CsMgAsO4·6H2O (F-43m): theory against experiment

Volume
- calculated, r²SCAN+rVV10: 10.37 Å³/atom
- calculated, r2SCAN meta-GGA: 10.52 Å³/atom
- experiment: 10.49 Å³/atom (293 K, diffraction)

Density
- calculated, r2SCAN meta-GGA: 2.55 g/cm³
- calculated, r²SCAN+rVV10: 2.59 g/cm³
- experiment: 2.54 g/cm³ (291.35 K)